crystal; symmetry; case; method; remark; result; experimental value
CsCa4AsO3; #187; -; revTPSS; doubtful: it includes the strain energy of another functional's geometry; enthalpy of formation -1.90 eV atom⁻¹; -
Ba3ZrTi2O9; Pmm2; at 16 GPa; DFT (PBE); -; average electron effective mass 0.90 m₀; -
NiAs-type manganese selenide; -; under biaxial strain of +2% in the (0001) plane, other dimensions fixed; DFT (PBE); -; total magnetic moment per atom 0.00 Bohr magnetons per atom; -
Hf2NbN3; #139; -; r2SCAN meta-GGA; -; "cell parameter a 3.165 angstrom; c 13.53 angstrom; D_calc 12.06 g cm⁻³; average nearest-neighbor distance ⟨dNN⟩ 2.195 angstrom; shortest N–X distance (X in the first shell) 2.149 angstrom; largest N–ligand distance in the first coordination shell 2.322 angstrom"; -
L12 TaIr3; -; -; DFT-LDA; -; "density of states within about 0.2 eV of the Fermi energy 0.380 states/eV per atom; average Fermi velocity 5.946 10⁵ m/s"; -
B4N3P; Pmm2; -; PBE+D4; -; direction-averaged hole mass mh (harmonic mean) 0.449 m₀; -
ordered Hf0.5Ti0.5I4; #3; -; PET-MAD-S 1.6+D3(BJ) (machine-learned potential); -; mean atomic volume 38.6 Å3/atom; -
Bi2Te3-type indium(III) telluride; -; -; optB88-vdW; -; mean atomic volume 32.5 Å3/atom; In2Te3 (F-43m): volume = 35.18 Å³/atom (diffraction)
Zn5Ga; P-6m2; -; PET-MAD-S 1.6 (machine-learned potential); -; mean atomic volume 15.1 Å3/atom; -
1T-iridium ditelluride; -; -; DFT-LDA; doubtful: it includes the strain energy of another functional's geometry; total energy with respect to the pyrite-type structure 7.840 meV per atom; -
CaLaV3O7; #4; -; PBE+U; -; total magnetic moment per atom 0.50 Bohr magnetons per atom; -
potassium chloride (KCl); #225; keeping the RbCl lattice; HSEsol; -; calculated minimum vertical band gap 5.803 eV; unstrained KCl (NaCl structure, Fm-3m): band gap = 8.5 eV (approximate value)
Ag2Cu3NiIn2; R3m; at 3 GPa; r2SCAN meta-GGA; -; density of states within about 0.2 eV of the Fermi energy 0.315 states/eV per atom; -
LiAg2Ge; #225; -; SCAN; -; "density of states within about 0.2 eV of the Fermi energy 0.229 states/eV per atom; average Fermi velocity 11.21 10⁵ m/s"; -
MgZnO2; Cm; at 2 GPa; HSE06@PBE; -; calculated minimum vertical band gap 3.781 eV; MgZnO2 (alloy, P63mc): band gap = 4.5 eV (film)
TaWMoN3; P3m1; -; PET-OMAD-S (machine-learned potential); -; mean atomic volume 10.2 Å3/atom; -
Tb11Ni4In9; #65; -; DFT (PBE); -; enthalpy of formation -0.53 eV atom⁻¹; -
SnBi2Se2S; #44; uniaxial [010] strain of +1%; DFT (PBE); -; mean atomic volume 27.6 Å3/atom; -
LiRhSc2; #225; -; WC; -; enthalpy of formation -0.54 eV atom⁻¹; -
Pb2GaSbO6; #123; uniaxial [110] strain of +0.75%; DFT-LDA; -; calculated band gap 0.35 eV; -
indium sulfide (In2S3); #167; -; DFT (PBE); -; mean atomic volume 22.9 Å3/atom; volume = 21.83 Å³/atom (diffraction)
ordered Bi2S1.5Te1.5; -; two-dimensional structure; HSE06 hybrid DFT; -; EA 4.86 eV; -
D022-TiGa3; #139; -; DFT (PBEsol); -; mean atomic volume 15.2 Å3/atom; volume = 15.67 Å³/atom (diffraction)
Pb2ZnSe2Te; #71; -; PET-OMat-S (machine-learned potential); without LO-TO splitting; highest Γ-point phonon frequency 118 cm-1; -